According to WC, the (11-20) surface of InAlO3 (R3m) (8.1 Å film) has an electron affinity χ of 4.99 eV.
At the DFT (PBEsol) level, Al2In2GaP3As2 (No. 6) shows a direction-averaged hole mass mh (harmonic mean) of 0.212 mₑ and an energy relative to the composition-weighted average of In4GaP3As2 and Al4GaP3As2 in their R3m forms of 4.651 meV atom⁻¹.
At the DFT (PBEsol) level, SnSi5Ge6 (Cm) shows a cell volume per atom of 22.5 Å3/atom.
At the DFT (PBEsol) level, In (Im-3m) shows a cell volume per atom of 25.8 Å3/atom. When In (I4/mmm) is measured, the volume is 26.02 Å³/atom (diffraction).
At the DFT (r2SCAN) level, Na3BSe2S (No. 9) shows an average S nearest-neighbor distance of 1.806 Å and an average Se nearest-neighbor distance of 1.997 Å.
According to DFT (PBEsol), the (11-20) surface of In2GaP3 (indium gallium phosphide) (No. 156) (film 6.1 angstroms in thickness) has an avg. NN distance rNN of 2.431 Å, a film thickness (nucleus to nucleus) of 4.655 Å and a shortest interatomic distance of 2.314 Å.
At the DFT (PBE) level, the (110) cubic K2SiF6 surface (No. 225) (film 5.7 angstroms in thickness) (remark: doubtful: it includes the strain energy of another functional's geometry) shows a γ_surf of 0.17 J/m².
At the DFT (PBEsol) level, V_Ta[0] in TaB (tantalum boride) (No. 225) (32-atom supercell) shows an average nearest-neighbor outward relaxation at the defect site of -0.035 Å and a largest atomic shift in the host crystal of 0.035 Å.
According to HSE06@PBE, ordered Hf0.75Zr0.25O2 (No. 111) has a theoretical max. energy gap near EF of 6.379 eV and a theoretical energy gap between occupied and unoccupied states of 6.379 eV.
According to PBE+U, the (110) rutile TiO2 surface (No. 136) (film 9.7 angstroms in thickness) (remark: doubtful: it includes the strain energy of another functional's geometry) has a γ_surf of 0.92 J/m². Measurements on TiO2 (rutile, P42/mnm) find a mean surface energy of 2.2 J/m² (anhydrous surface).
At the AM05 level, Cu_Hf in HfO2 (hafnium oxide) (No. 29) (1 out of 8) shows a total spin magnetic moment of the cell of 1 μB and a maximum local spin moment of 0.302 μB.
At the PET-OMat-S (machine-learned potential) level, MnFe3 (P-6m2) shows a ΔEf of 0.04 eV atom⁻¹.
At the DFT (r2SCAN) level, Y substituting for Sr in SrAl4 (I4/mmm) (1 in 5) shows a cell length a of 4.414 Å, a unit cell dimension c of 11.13 Å, a mean dopant-site bond length (CN = 16) of 3.444 Å and a volume change per atom of -2.182 %.
At the RPBE level, the (111) surface of Al-Ag compound Al3Ag (No. 221) (film 18.8 angstroms in thickness) (remark: doubtful) shows an electronic density of states near the Fermi level (within about 0.2 eV) of 0.401 states/eV per atom.
According to DFT (PBE), ZrN (zirconium nitride) (No. 194) has an electronic density of states near the Fermi level (within about 0.2 eV) of 0.262 states/eV per atom and a mean carrier speed at the Fermi energy of 4.704 10⁵ m/s.
At the DFT (PBEsol) level, Mg5ZnS6 (magnesium zinc sulfide) (No. 65) shows a cell length a of 5.155 Å, a lattice constant b of 15.45 Å and a unit cell dimension c of 5.155 Å.
At the DFT (PBEsol) level, the Cd-Zr-Ni-In compound CdZrNi2In (No. 65) shows a ΔEf of -0.23 eV atom⁻¹.
According to DFT (PBEsol), the Ir-Co-Cu-Al compound IrCoCuAl3 (No. 99) has an electronic density of states near the Fermi level (within about 0.4 eV) of 0.295 states/eV per atom, a spin polarization ratio near the Fermi energy of 1.61 % and a maximum local spin moment of 0.379 μB.
According to RPBE+D3, the (11-20) surface of InGaAlP3 (indium gallium aluminum phosphide) (No. 156) (film 8.0 angstroms in thickness) has an electron affinity χ of 3.93 eV.
At the PET-OMat-S (machine-learned potential) level, ordered Sn0.25Si0.5Ge0.25 (No. 160) shows a cell volume per atom of 24.9 Å3/atom.
According to HSEsol, V_Ga[0] in ordered Ga0.2Al0.8Sb (No. 160) (40-atom supercell) (remark: doubtful: the moment doesn't fit the electron count, so bands are partly filled on this k-mesh) has a theoretical max. energy gap near EF of 0.820 eV, a theoretical energy gap between occupied and unoccupied states of 0.000 eV, a total spin magnetic moment of the cell of 1.25 μB and a maximum local spin moment of 0.149 μB. In the lab, Ga0.2Al0.8Sb (alloy, F-43m) shows a band gap of 1.49 eV (300 K, cast ingot, p-type 8.6e17 to 2.8e18 cm-3, optical).
At the DFT (PBEsol) level, ZrTiSi2O8 (No. 1) shows an energy relative to the composition-weighted average of TiSiO4 and ZrSiO4 in their C2 forms of 4.174 meV atom⁻¹.
At the r2SCAN+D3(BJ) level, delta-GaSe (P63mc) shows a direction-averaged hole mass mh (harmonic mean) of 0.310 mₑ. Measurements on GaSe (P63mc) find a hole mass of 1.17 m_e (film, 3 layers, in the basal plane, room-temperature ARPES).
At the WC level, the (100) ordered In0.8Ga0.2Bi surface (No. 119) (film 7.2 angstroms in thickness) shows an ionization energy of 4.05 eV.